Calculated properties

## tetragonal ordered Rb$_{0.5}$K$_{0.5}$Cl (P4/mmm, #123), -2.4% uniaxial strain along [001]
RPBE results
computed E$_{gap}$: 5.08 eV

## orthorhombic HfIr$_3$Rh$_3$As$_4$ (Amm2, #38), +1% biaxial strain in the (100) plane
DFT-PBEsol results
computed E$_{gap}$: 0.00 eV

## rhombohedral MgZn$_3$S$_3$Se (R3m, #160), +1.5% uniaxial strain along [1-100]
DFT (LDA) results
computed E$_{gap}$: 1.40 eV

## W4Se7Te (P3m1), +1.5% biaxial strain in the (0001) plane
GLLB-SC results
computed E$_{gap}$: 0.88 eV

## alpha-aluminium fluoride (R$\bar{3}$c, #167)
HSE06@PBE results
computed E$_{gap}$: 10.49 eV
expt.: band gap = 11.0 eV (approximate value)

## hexagonal W$_3$SnSe$_6$Te$_2$ (P$\bar{6}$m2, #187)
DFT-HSE06 results
computed E$_{gap}$: 0.00 eV

## trigonal ZrSi$_3$O$_8$ (P3, #143), +1.6% uniaxial strain along [0001]
HSE06@PBE results
computed E$_{gap}$: 6.70 eV

## Te2P2O9 (Cc), +0.5% uniaxial strain along [100]
DFT-PBE results
computed E$_{gap}$: 3.63 eV
expt.: unstrained Te2P2O9 (Cc): band gap = 4.3 eV

## cubic rubidium antimonide (Fm$\bar{3}$m, #225), at 2 GPa
DFT (LDA) results
computed E$_{gap}$: 0.96 eV
expt.: Rb3Sb (cubic): band gap = 1.0 eV (p-type photocathode)

## wolframite-type zinc tungstate, -2% biaxial strain in the (100) plane
PBE0@PBE results
computed E$_{gap}$: 5.40 eV

## tetragonal FeCo$_2$Pd (P4/mmm, #123)
DFT-r2SCAN results
computed E$_{gap}$: 0.00 eV

## Li4TaBiNb2O12 (R3), -1.5% uniaxial strain along [0001]
PBE0@PBE results
computed E$_{gap}$: 4.42 eV